Within DFT-PBEsol, Mg1 N2 Sr1 Zn1 in P2/c is found to have a hole effective mass (harmonic mean over directions) of 0.351 mₑ. Co2 Ni1 Ru1 Si8 in R3m was studied in DFT (r2SCAN), where its formation energy from the elements equals -0.38 eV atom⁻¹. H4 Pb1 Sr1 in P4/nmm was studied in r²SCAN+D3(BJ), where its hole effective mass (harmonic mean over directions) equals 0.282 mₑ. Within GW (G0W0 from PBE), Br2 Cl1 Cs1 in P4/mmm (remark: doubtful: the step to a band edge, which was taken from another method's bands, may not hold here) is found to have a theoretical Eg of 3.64 eV. Ni1 Pt3 Si2 Ti2 in Pm was studied in DFT-PBE, where its volume per atom equals 14.9 Å³ per atom. HfZrO4 in R-3m (at 6 GPa) was studied in DFT-PBEsol, where its wavenumber of the lowest-lying optical phonon at the Brillouin zone centre (negative if imaginary) equals 114.5 cm-1. Within PBE+D3(BJ), ordered W0.5Mo0.5SSe in P-6m2 (uniaxial strain ∥ [1-100]: +2%, transverse dimensions constant) (remark: doubtful) is found to have an average high-frequency dielectric constant of 13.06. Within LAK, ordered Sn0.5Ge0.25Si0.25O2 in Cmmm ((010) in-plane biaxial strain of -1.5%, no out-of-plane cell relaxation) is found to have a theoretical minimum direct band gap of 2.943 eV. Within DFT-PBEsol, ordered Hf0.5Zr0.25Ti0.25Si in Pmm2 is found to have a formation energy from the elements of -0.57 eV atom⁻¹. Re1 S4 Zr1 in P-6m2 (fixed MoReS4 cell) was studied in DFT (r2SCAN), where its density of states N(E) averaged over approximately EF ± 0.2 eV equals 0.784 states/eV per atom. ordered TlIn0.5Ga0.5Se2 in I-42m (uniaxial strain ∥ [001]: +4.5%, transverse dimensions constant) was studied in DFT-PBE (remark: without LO-TO splitting), where its highest phonon wavenumber at q = 0 (without LO–TO splitting) equals 226 cm-1. Within r²SCAN+rVV10, MgAl2HfO6 in R32 is found to have a formation energy from the elements of -3.30 eV atom⁻¹. Al1 Mo1 N2 in P63/mmc was studied in AM05, where its volume per atom equals 9.3 Å³ per atom. C3 Si1 in P-4m2 ((001) in-plane biaxial strain of +2%, no out-of-plane cell relaxation) was studied in DFT-PBEsol, where its wavenumber of the lowest-lying optical phonon at the Brillouin zone centre (negative if imaginary) equals 468.3 cm-1 and its average high-frequency dielectric constant equals 7.220. Within DFT (LDA), a sheet of SnBi2Te4 (remark: without LO-TO splitting) is found to have a highest phonon wavenumber at q = 0 (without LO–TO splitting) of 147 cm-1. Within r²SCANh, Cl4 Co1 Li2 in Cmmm (uniaxial strain ∥ [010]: +1.5%, transverse dimensions constant) (remark: doubtful: the cells may differ in a second way, such as a distortion that only some of them made, so their differences needn't come from the stated change) is found to have a theoretical Eg of 2.63 eV. ordered WS0.25Se1.75 in P3m1 ((0001) in-plane biaxial strain of +2.4%, no out-of-plane cell relaxation) was studied in PBE+D3(BJ), where its me* equals 0.46 mₑ. ScH2F in P4/mmm was studied in DFT-PBEsol, where its formation energy from the elements equals -1.42 eV atom⁻¹. O7 Ta1 Y3 in Cmcm ((001) in-plane biaxial strain of +2%, no out-of-plane cell relaxation) was studied in DFT-PBE (remark: doubtful), where its energy relative to the unstrained structure equals 10.63 meV atom⁻¹. Within HSE06@PBE, beta-Si3N4 (biaxially strained by -2.4% in the (0001) plane) is found to have a theoretical minimum direct band gap of 5.673 eV. Experimentally, unstrained Si3N4 (cubic spinel, Fd-3m) has a band gap of 4.8 eV (powder, soft X-ray absorption and emission spectroscopy). ordered Mg0.25Zn0.75O in P3m1 (biaxially strained by -1.5% in the (0001) plane) was studied in HSE06@PBE, where its theoretical Eg equals 2.82 eV. In the lab, Mg0.25Zn0.75O (alloy, P63mc) shows a band gap of 3.83 eV (film, optical absorption). Within PET-OMAD-S (machine-learned potential), diamond-cubic Ge in Fd-3m is found to have a HV (empirical estimate) of 5.946 GPa, a longitudinal sound velocity vl (polycrystalline) of 4.698 km s⁻¹, a transverse sound velocity vt of the polycrystalline aggregate of 2.729 km s⁻¹ and a Debye temperature from elastic wave velocities of 317.9 K. Measurements on it find a Vickers hardness of 780 kgf/mm² (diamond), a longitudinal speed of sound of 5.41 km/s, a transverse speed of sound of 3.26 km/s and a Debye temperature of 360 K (approximate value). In4 La3 Sc1 in I4mm was studied in DFT-PBEsol, where its volume per atom equals 27.5 Å³ per atom. S2 V3 in R32 was studied in PET-OMat-S (machine-learned potential), where its Hill shear modulus equals 48.84 GPa, its E_Hill equals 130.9 GPa, its elastic constant C11 equals 170.4 GPa, its elastic constant C12 equals 96.07 GPa, its elastic constant C13 equals 120.0 GPa and its elastic constant C33 equals 253.0 GPa. ordered Si1.5Ge0.5C in P3m1 (under 6 GPa pressure) was studied in DFT (LDA) (remark: doubtful: the average over energy may be far from the value at the Fermi level itself, and can even change the other way), where its density of states N(E) averaged over approximately EF ± 0.4 eV equals 0.215 states/eV per atom. O9 Pb2 Sn1 Ti3 in P4/mmm was studied in PBE0, where its theoretical Eg equals 3.08 eV. Within MACE-MPA-0 (machine-learned potential), ordered In0.6Al0.4As0.4Sb0.6 in Imm2 is found to have a volume per atom of 30.7 Å³ per atom. C8 Nb1 Si7 in P3m1 was studied in DFT-PBEsol (remark: doubtful: it includes the strain energy of another functional's geometry), where its formation energy from the elements equals -0.14 eV atom⁻¹. Within DFT (LDA), As3 Ga2 In4 Sb3 in Cm is found to have a formation energy from the elements of -0.14 eV atom⁻¹. Mo1 Se4 Zr1 in P-6m2 (biaxially strained by +2% in the (0001) plane) was studied in rev-vdW-DF2, where its theoretical Eg equals 0.00 eV. CoNiCu2 in P3m1 was studied in DFT-PBEsol, where its lattice parameter a equals 2.480 Å, its lattice constant c equals 16.36 Å, its theoretical density equals 9.325 g cm⁻³, its average nearest-neighbor distance equals 2.456 Å, its shortest bond length from Cu to its first coordination sphere equals 2.480 Å and its distance from Cu to its farthest first-shell neighbor equals 2.545 Å. Within DFT-PBE, HfMo3N4 in C2/m (+3.6% uniaxial strain along [100]) is found to have a volume per atom of 10.7 Å³ per atom.